First-principles data

At the PET-OMat-S (machine-learned potential) level, Hg2CuTi-type Ti2FeGa shows a mean atomic volume of 14 Å^3/atom.
At the HSE12s+SOC level, Ta2AuNiCu2In2 in P-4m2 shows a mean atomic volume of 16 Å^3/atom.
According to r2SCAN meta-GGA, FeAl2B2 in P4/mbm has a mean atomic volume of 9 Å^3/atom.
According to DFT (PBEsol), InNiF6 in R-3 (spins alternating (10-10) planes) has a mean atomic volume of 12 Å^3/atom.
When ZrTe (P-6m2) is measured, the volume is 23.68 Å³/atom (diffraction). According to optB88-vdW, WC-type zirconium monotelluride has a mean atomic volume of 24 Å^3/atom.
According to MACE-MPA-0 (machine-learned potential), In2Al2P3Sb in R3m (-3% biaxial strain in the (11-20) plane) has a mean atomic volume of 25 Å^3/atom.
At the GFN1-xTB (tight binding) level, Bi3AsTe6 in R3m shows a mean atomic volume of 29 Å^3/atom.
At the HSE06 hybrid DFT level, Rh5NiAl6 in Cmmm shows a mean atomic volume of 13 Å^3/atom.
According to SevenNet-l3i5 (machine-learned potential), Ge6TeSe3S2 in P1 (-3% biaxial strain in the (001) plane) has a mean atomic volume of 24 Å^3/atom.
According to r2SCAN meta-GGA, Ir2Rh3Ag in P3m1 (-1.5% uniaxial strain along [0001]) has a mean atomic volume of 14 Å^3/atom.
According to DFT (PBEsol), Sr2HfNiO6 in P4/mmm (P4/mmm order with 67% unlike pairs) has a mean atomic volume of 12 Å^3/atom.
According to DFT (PBEsol), Y2Co5P2 in P4/mmm has a mean atomic volume of 14 Å^3/atom.
At the DFT (PBEsol) level, Ta2TiGe in Cmcm shows a mean atomic volume of 16 Å^3/atom.
According to PET-OMat-S (machine-learned potential), Mn5Al6 in Immm has a mean atomic volume of 14 Å^3/atom.
At the SG4 level, Sr2Zr2N5 in P4/mmm shows a mean atomic volume of 16 Å^3/atom.
At the EAM (force field) level, Ni2AgCu2 in I4mm shows a mean atomic volume of 13 Å^3/atom.
According to PET-MAD-S 1.6 (machine-learned potential), Hf3Pd2Al3 in P-62m has a mean atomic volume of 18 Å^3/atom.
According to TPSS, Pb2ScBiO6 in Fm-3m has a mean atomic volume of 14 Å^3/atom.
Experimentally, HgTe (F-43m) has a volume of 33.50 Å³/atom (diffraction). At the r²SCAN+rVV10 level, wurtzite HgTe in P63mc shows a mean atomic volume of 35 Å^3/atom.
At the DFT (PBEsol) level, RbGaHf2O6 in P4/mmm (at 7.5 GPa) shows a mean atomic volume of 14 Å^3/atom.
Experiment gives SnO2 (P42/mnm) a volume of 11.91 Å³/atom (diffraction). According to rev-vdW-DF2, SnO2 in P-3m1 has a mean atomic volume of 14 Å^3/atom.
According to r2SCAN meta-GGA, Pd3Co2AgIn2 in R3m has a mean atomic volume of 16 Å^3/atom.
According to HSEsol, TiNiAl6 in C2 (-2.4% uniaxial strain along [100]) has a mean atomic volume of 14 Å^3/atom.
According to MS-PBEl, trinickel silicide in Pm-3m (-2% biaxial strain in the (110) plane) has a mean atomic volume of 10 Å^3/atom.